DFT results

- cohenite (iron carbide): r2SCAN+D4 ΔHf 0.14 eV/atom; vs lab value: formation enthalpy 25.1 kJ/mol, or 0.065 eV/atom (298 K)
- delafossite AgInO2 (R-3m): GGA-PBE volume 15.3 Å3/atom; vs lab value: volume 14.63 Å³/atom (diffraction)
- Hg1 In2 Te4 (I-42m): r²SCAN volume 36.0 Å3/atom; vs lab value: Hg1 In2 Te4 (I-4): volume 33.81 Å³/atom (diffraction)
- wurtzite zinc oxide: BEEF-vdW (remark: without LO-TO splitting) highest optical phonon frequency at Γ 506 1/cm; vs lab value: highest zone-centre phonon 552 cm⁻¹ (the silent B1 mode, at 10 K, by inelastic neutron scattering, on a single crystal)